LuUB$_8$ [Cmmm, no. 65] was studied in r²SCAN, where its highest magnetic moment on any atom equals 1.78 μ_B, its saturation magnetic polarisation J$_s$ equals 0.00 T, its abs(P(E$_F$)) equals 0.0 % and its ferromagnetic stabilization energy relative to the lowest competing magnetic order equals -93 meV per magnetic atom.
LiMg$_3$MoO$_5$ [P2, no. 3] was studied in r²SCAN+U, where its density equals 4.37 g cm⁻³ and its energy relative to competing phases equals 51 meV per atom.
Within r²SCAN+rVV10, RbSn$_2$Cl$_5$ [I4/mcm, no. 140] is found to have a CBM effective mass of 0.56 m_0.
Experimentally, Ti6O11 (P-1) has a volume of 10.53 Å³/atom (diffraction). Within r²SCAN+U, Ti$_6$O$_{11}$ [Pm, no. 6] is found to have a mean atomic volume of 11.9 Å³/atom.
Within r²SCAN+rVV10, CaEu$_2$H$_6$ [P$\bar{6}$, no. 174] is found to have a mean atomic volume of 12.6 Å³/atom.
Within r²SCAN+rVV10, K$_2$HgSn [Cmcm, no. 63] is found to have a density of 4.53 g cm⁻³, an energy relative to competing phases of -10 meV per atom and a cohesive energy per atom of 1.83 eV atom⁻¹.
Within r²SCAN, NaHTe [P2$_1$/m, no. 11] is found to have a density of 3.48 g cm⁻³, an energy relative to competing phases of 89 meV per atom and a cohesive energy per atom of 2.38 eV atom⁻¹.
HfWC$_2$ [R$\bar{3}$m, no. 166] was studied in PBE, where its shear modulus G equals 210 GPa and its elastic modulus equals 512 GPa.
Within PBE, ZrOsGa [P-62m] is found to have a mean atomic volume of 17.2 Å³/atom.
Within r²SCAN+rVV10, Zn$_2$Al$_2$S$_5$ [R$\bar{3}$m, no. 166] is found to have a density of 3.33 g cm⁻³ and a cohesive energy per atom of 3.93 eV atom⁻¹.
TiCuSb [Cmcm] was studied in r²SCAN, where its magnetic moment per atom equals 0.00 μ_B/atom.
Within r²SCAN, LiCoPdF$_6$ [P$\bar{3}$1c, no. 163] is found to have a ferromagnetic stabilization energy relative to the lowest competing magnetic order of -135 meV per magnetic atom.
Within r²SCAN, PtAu$_7$In$_2$ [Pm, no. 6] is found to have an enthalpy of formation of -0.15 eV atom⁻¹.
Within PBEsol+DMFT at 600 K, paramagnetic, NaLa4NiO8 [C2/m] (double counting: following, kelvin: 600) is found to have an E$_g$ (DMFT, paramagnetic) of 1.4 eV, a largest long-lived local moment of the paramagnet along a single axis from dynamical mean-field theory of 1.0 μ_B and a largest instantaneous local magnetic moment along one axis from DMFT of 1.33 μ_B.
Within HSE06, La2MoO6 [C2] is found to have a magnetic moment per atom of 0.00 μ_B/atom.
Ta$_2$OsIr [I4/mmm, no. 139] was studied in r²SCAN, where its compression modulus equals 296 GPa.
Within r²SCAN, GdPd$_6$Pt [Fm$\bar{3}$m, no. 225] is found to have a density of 12.82 g cm⁻³, an energy relative to competing phases of 5 meV per atom, a cohesive energy per atom of 4.75 eV atom⁻¹ and a density of states at the Fermi energy of 0.98 per eV per atom.
Pd2SbSe3 [P21] was studied in r²SCAN, where its mean atomic volume equals 21.1 Å³/atom.
When GaAs (F-43m) is measured, the band gap is 1.5 eV (0 K). Within G0W0 from r²SCAN, wurtzite GaAs [P63mc] is found to have a smallest direct energy gap from single-shot GW with r²SCAN orbitals and eigenvalues of 1.46 eV and an offset of the smallest direct gap above the band gap in G0W0 starting from r2SCAN of 0.00 eV.
Ba$_2$BeO$_3$ [Cmcm, no. 63] was studied in HSE06, where its calculated energy gap equals 4.07 eV.
rutile MnF$_2$ [P4$_2$/mnm, no. 136] was studied in PBE, unrelaxed, where its mean altermagnetic band splitting calculated with PBE equals 0.049 eV, its maximum altermagnetic spin splitting (PBE) equals 0.20 eV and its largest PBE site magnetic moment equals 4.15 μ_B.
Within PBEsol, harmonic, K2Cd3Te4 [P42/mcm] (element: K) is found to have a softest optical mode frequency at q = 0 in GGA-PBEsol (negative if unstable) of 11 cm-1, a GGA-PBEsol frequency of the top Gamma-point phonon excluding the LO shift of 164 cm-1, a PBEsol-calculated frequency of the lowest-lying cell-doubling phonon (negative for an unstable mode) of 4 cm-1, a PBEsol minimum phonon frequency ω$_{min}$ (negative if imaginary, otherwise set to 0) of 0 cm-1, an upper edge of the PBEsol phonon spectrum of 164 cm-1 and an average phonon wavenumber in GGA-PBEsol of 83 cm-1.
Within r²SCAN, cubic perovskite LiSrF$_3$ is found to have a density of 4.53 g cm⁻³, an energy relative to competing phases of 43 meV per atom and a cohesive energy per atom of 4.97 eV atom⁻¹.
Within r²SCAN+U, FrFeMo$_2$O$_8$ [C2/m, no. 12] is found to have a density of 4.26 g cm⁻³ and an energy relative to competing phases of -14 meV per atom.
Within r²SCAN, YPtCu4 [F-43m] is found to have a calculated energy gap of 0.00 eV.
Rb$_2$CrCl$_4$ [Cmce, no. 64] was studied in a test of r²SCAN+U's magnetic order (no splitting calculated), where its average altermagnetic spin splitting (HSE06) equals 0.000 eV.
BaPt$_3$Se$_4$ [Pm$\bar{3}$n, no. 223] (spin-paired calculation) was studied in r²SCAN, where its compression modulus equals 96 GPa.
Within r²SCAN+rVV10, RbW$_3$Te$_3$ [P6$_3$/m, no. 176] (spin-paired calculation) is found to have a compression modulus of 35 GPa.
Cs$_5$Te$_3$ [I4/m, no. 87] was studied in r²SCAN+rVV10, where its enthalpy of formation equals -1.23 eV atom⁻¹.
Within r²SCAN+rVV10, Cs$_3$Li$_2$Au$_3$Se$_4$ [P2/m, no. 10] is found to have an enthalpy of formation of -0.93 eV atom⁻¹.
Within r²SCAN, Tl2SeO3 [P-3m1] is found to have a density of 7.09 g cm⁻³, an energy relative to competing phases of -25 meV per atom and a cohesive energy per atom of 3.41 eV atom⁻¹.
C5N3Cl3 [Cmcm] was studied in r²SCAN+D4, where its magnetic moment per atom equals 0.00 μ_B/atom.